DFT results

Cd3Zn3S2Te4 (P3m1) was studied in DFT-HSE06, where its calculated lowest direct band-gap energy E_dir equals 0.927 eV.
In2Ag2STe3 (C2) (under 6 GPa) was studied in DFT-HSE06, where its calculated lowest direct band-gap energy E_dir equals 1.452 eV.
CS2 (Cmce) (under 2 GPa) was studied in DD-r²SCANH, where its calculated lowest direct band-gap energy E_dir equals 4.569 eV.
SnBr2 (Pnma) (+3% uniaxial strain along [001], other dimensions held) was studied in DFT (LDA), where its calculated lowest direct band-gap energy E_dir equals 2.286 eV. Experimentally, unstrained SnBr2 (Pnma) has a band gap of 3.4 eV (powder, 300 K, diffuse reflectance).
Within sX-LDA, SnPb2S3 (Pmmn) (biaxial ε∥ = -1%, (001) plane) is found to have a calculated lowest direct band-gap energy E_dir of 0.846 eV.
SnY2Te4 (Cm) (under 1.5 GPa) was studied in DFT-HSE06, where its calculated lowest direct band-gap energy E_dir equals 1.092 eV and its hole effective mass (harmonic mean over directions) equals 0.646 m_0.
PbZrMg2O6 (R3) was studied in RS-DDH, where its calculated lowest direct band-gap energy E_dir equals 4.204 eV.
Within r²SCAN+rVV10, Pt2HfSSe5 (P3m1) is found to have a calculated lowest direct band-gap energy E_dir of 0.978 eV.
Within DFT-r2SCAN, Co2LiIO6 (R3) (+1.5% equibiaxial strain in (10-10), other strain components zero) is found to have a calculated lowest direct band-gap energy E_dir of 1.044 eV.
Within evGW@r²SCAN, AlGa3N3P (R3m) is found to have a calculated lowest direct band-gap energy E_dir of 1.155 eV.
Cu2BaSiSe4 (I222) (under uniaxial strain of +1.6% in the [100] direction) was studied in PBEsol+D3, where its calculated lowest direct band-gap energy E_dir equals 1.030 eV. Measurements on unstrained Cu2BaSiSe4 (P3221) find a band gap of 2.62 eV (powder).
Bi2O2Te (I4/mmm) (under uniaxial strain of -0.5% in the [110] direction) was studied in DFT-HSE06, where its calculated lowest direct band-gap energy E_dir equals 1.732 eV.
Mg5Cd3Se4Te4 (R3m) was studied in DFT-HSE06, where its calculated lowest direct band-gap energy E_dir equals 1.579 eV.
Within SCAN, SnLiCl3 (Pm) is found to have a calculated lowest direct band-gap energy E_dir of 3.723 eV.
CSe2 (R-3c) (under 1 GPa) was studied in LC-ωPBE, where its calculated lowest direct band-gap energy E_dir equals 7.754 eV.
columbite Nb2CdO6 was studied in DFT-HSE06, where its calculated lowest direct band-gap energy E_dir equals 5.219 eV.